Task: estimate the DFT (PBE) result for Ag substituting for Na in rock-salt NaF (space group Fm-3m) (1 in 16).
Answer: theoretical max. energy gap near EF 3.268 eV and theoretical gap between the highest occupied and lowest unoccupied levels 3.268 eV
Measurements on undoped NaF (Fm-3m) find a band gap of 11.5 eV.

Task: estimate the PET-MAD-S 1.6 (machine-learned potential) result for a cadmium-for-copper substitution (next to 8 Al and 3 Co) in CoNiCu2Al6 (space group P3m1, trigonal) (1/6 substitution).
Answer: ΔE_sub 1.66 eV

Task: estimate the PW91 result for Mg6As3P (space group R-3m).
Answer: electron effective mass 0.10 mₑ

Task: estimate the DFT (r2SCAN) result for N substituting for O (site 6 of 6) in MgSnGeO5 (space group Amm2) (1 in 30).
Answer: total spin magnetic moment of the cell 1 μ_B and largest single-site spin moment (m_max) 0.670 μ_B

Task: estimate the DFT (PBEsol) result for the rock-salt lithium bromide (001) surface (space group Fm-3m, cubic) (16.5 Å thick film).
Answer: ionisation energy 6.56 eV

Task: estimate the PBE+D3(BJ) result for a neutral Se vacancy (site 2 of 3) in Sn2SSe3 (space group P3m1) (24-atom cell).
Answer: mean outward displacement of first-shell atoms from the defect site 0.020 angstrom and largest host-atom relaxation distance 0.597 angstrom

Task: estimate the MACE-MPA-0 (machine-learned potential) result for a neutral copper vacancy defect in L11 PtCu (32-atom cell, Cu-rich growth conditions).
Answer: ΔEf 1.07 eV

Task: estimate the DFT-LDA result for SrCaTi2O6 (space group Fm-3m).
Answer: incompressibility 203 GPa

Task: estimate the DFT (r2SCAN) result for SnSiGe2 (space group Imm2, orthorhombic).
Answer: average volume per atom 24.9 Å3/atom

Task: estimate the MS2 result for In substituting for Mg in MgCu4Sn (space group F-43m) (1 in 4) (remark: doubtful: it includes the strain energy of another functional's geometry).
Answer: ΔE_sub 0.75 eV

Q: What does DFT (PBE) give for HfTa2C3 (space group P-3m1, trigonal) (remark: without LO-TO splitting)?
A: The highest Γ-point phonon frequency is 645 cm^-1.

Q: What does rSCAN give for a lead-for-indium substitution (next to 2 As and 2 P) in In4PAs3 (space group Amm2, orthorhombic) (Pb doping level: 25%)?
A: The theoretical gap between the highest occupied and lowest unoccupied levels is 0.000 eV.

Task: estimate the r2SCAN+D3(BJ) result for a sheet of Bi3SbTe6 (space group Cm) (1 layer).
Answer: theoretical band gap 1.16 eV

Task: estimate the PW91 result for the trigonal tellurium (0001) surface (10.0 Å thick film).
Answer: electron work function 4.51 eV
When Te (P3121) is measured, the work function is 4.95 eV.

Task: estimate the DFT (PBEsol) result for the GaAlAs2 (010) surface (space group Cm, monoclinic) (10.0 Å thick film).
Answer: specific surface energy 0.67 J m-2

Q: What does SevenNet-0+D3(BJ) (machine-learned potential) give for Sn7ZnO8 (space group Cm)?
A: The polycrystalline shear modulus in the Voigt-Reuss-Hill approximation is 15.32 GPa, the VRH-averaged elastic modulus E is 37.89 GPa and the Poisson's ratio νH in the Hill approximation is 0.237.

Q: What does DFT (PBE) give for HfZrC2 (space group R-3m, rhombohedral) (+1% in-plane biaxial strain, (0001)-oriented (pseudocubic {111}))?
A: The mean density of states in a window of roughly ±0.4 eV centred on EF is 0.158 states/eV per atom.

Task: estimate the DFT (PBE) result for ThSi2-type barium digermanide.
Answer: mean density of states in a window of roughly ±0.2 eV centred on EF 0.366 states/eV per atom

Task: estimate the DFT (PBEsol) result for the (11-20) surface of S (space group Pm-3m) (5.3 Å film).
Answer: specific surface energy 0.24 J m-2

Q: What does MACE-MPA-0+D3(BJ) (machine-learned potential) give for a sulfur-for-nitrogen substitution (site 4 of 4) in YSc2N3 (space group P2/m, monoclinic) (1/12 substitution)?
A: The ΔE_sub is -0.04 eV.

Q: What does DFT (PBE) give for the CoPtSi2 (001) surface (space group P21, monoclinic) (4.7 Å thick film)?
A: The specific surface energy is 0.85 J m-2.

Task: estimate the WC result for Al3Ga3As2P4 (space group Cm, monoclinic).
Answer: E_form -0.46 eV atom⁻¹

Q: What does DFT (r2SCAN) give for the Ga2PAs (11-20) surface (space group R3m, rhombohedral) (5.8 Å thick film) (remark: doubtful: it includes the strain energy of another functional's geometry)?
A: The specific surface energy is 0.84 J m-2.

Q: What does HSE03 give for the Cd2HgZn2S5 (11-20) surface (space group R3m, rhombohedral) (8.0 Å thick film)?
A: The theoretical minimum direct band gap is 2.406 eV.

Q: What does optB88-vdW give for an isolated sheet of 1T-tantalum(IV) selenide (space group P-3m1, trigonal) (1L)?
A: The E_form is -0.74 eV atom⁻¹.

Q: What does DFT (r2SCAN) give for the rock-salt titanium(III) nitride (001) surface (16.8 Å thick film)?
A: The mean density of states in a window of roughly ±0.2 eV centred on EF is 0.401 states/eV per atom.

Task: estimate the PBE+D3(BJ) result for an isolated sheet of Hf2ZrSe6 (space group P-31m, trigonal) (N = 3 layers).
Answer: electron affinity 5.15 eV

Q: What does DFT (PBE) give for the (001) surface of FeF2 (space group P42/mnm) (4.2 Å film) (remark: not the ground state)?
A: The mean density of states in a window of roughly ±0.2 eV centred on EF is 0.711 states/eV per atom, the spin polarization ratio near the Fermi energy is -100 % and the largest single-site spin moment (m_max) is 3.783 μ_B.

Q: What does DFT (r2SCAN) give for the GaAlNP (11-20) surface (space group P3m1, trigonal) (8.7 Å thick film)?
A: The electron affinity is 4.12 eV.

Q: What does AM05 give for Bi2Se (space group P-3m1) (remark: doubtful)?
A: The mean density of states in a window of roughly ±0.4 eV centred on EF is 0.572 states/eV per atom.

Q: What does DFT-LDA give for a mercury-for-gallium substitution in Cu2InGaO4 (space group Pmma, orthorhombic) (1/4 substitution)?
A: The total spin magnetic moment of the cell is 0.942 μ_B and the largest single-site spin moment (m_max) is 0.086 μ_B.

Task: estimate the DFT (PBEsol) result for the Hf4CN3 (11-20) surface (space group R-3m, rhombohedral) (8.0 Å thick film).
Answer: average nearest-neighbor distance 2.164 angstrom, film thickness (nucleus to nucleus) 6.446 angstrom and shortest interatomic distance d_min 2.101 angstrom